First-principles data

HgSe [R3m] | DFT (r2SCAN) | G$_{VRH}$: 13.41 GPa | modulus of elasticity (Hill average): 36.93 GPa | elastic tensor component C$_{11}$: 69.51 GPa | elastic tensor component C$_{12}$: 43.97 GPa | elastic tensor component C$_{13}$: 35.65 GPa | elastic tensor component C$_{33}$: 79.71 GPa; vs experiment: HgSe (F-43m): shear modulus 14.8 GPa (isotropic average of measured elastic constants)
MnPtS$_4$ [C2/m] | rev-vdW-DF2 | G$_{VRH}$: 30.55 GPa | modulus of elasticity (Hill average): 74.74 GPa | maximum atom-resolved spin moment: 2.771 μB | ν$_{VRH}$: 0.223